DFT-r2SCAN gives Li2Ni4GeSi (P4/mmm) an E_form of -0.4 eV per atom.
DFT-HSE06 predicts that cubic spinel Zn₂GeO₄ has an E_form of -1.6 eV per atom.
DFT-r2SCAN predicts that LiNiO₂ (No. 12) has an E_form of -1.6 eV per atom. As measured, LiNiO2 (R-3m) has a formation enthalpy of -593.2 kJ/mol (powder, 298 K, high-temperature oxide melt drop solution calorimetry).
DFT-HSE06 predicts that stannite Cu₂HgSiTe₄ has an E_form of -0.2 eV per atom.
DFT-r2SCAN predicts that BaS₃ (No. 113) has an E_form of -1.3 eV per atom.
DFT-HSE06 gives jeppeite (K2Ti6O13) (C2/m) an E_form of -3.1 eV per atom.
DFT-r2SCAN predicts that Mg₂ScNbO₆ (No. 146) has an E_form of -3.2 eV per atom.
DFT-HSE06 predicts that LiBiTi2O6 (R3) has an E_form of -2.5 eV per atom.
DFT-PBEsol gives RbInH₄ (No. 88) an E_form of -0.1 eV per atom.
DFT-r2SCAN gives SrHg(SCN)4 (I222) an E_form of -0.1 eV per atom.
r²SCAN+rVV10 gives Re₂C (No. 194) an E_form of -0.1 eV per atom.
DFT-r2SCAN gives anhydrite (CaSO₄) (No. 63) an E_form of -2.4 eV per atom. When it is measured, the formation enthalpy is -1425.2 kJ/mol (single crystal, 298 K).
r²SCAN+rVV10 gives Cs2AuOH (P21/m) an E_form of -1.0 eV per atom.
r²SCAN+rVV10 predicts that CsPbBr₃ (No. 127) has an E_form of -1.5 eV per atom.
DFT-r2SCAN gives CsAuS₂ (No. 127) an E_form of -0.7 eV per atom.
r²SCAN+rVV10 predicts that NaNbB₂O₆ (No. 9) has an E_form of -2.7 eV per atom.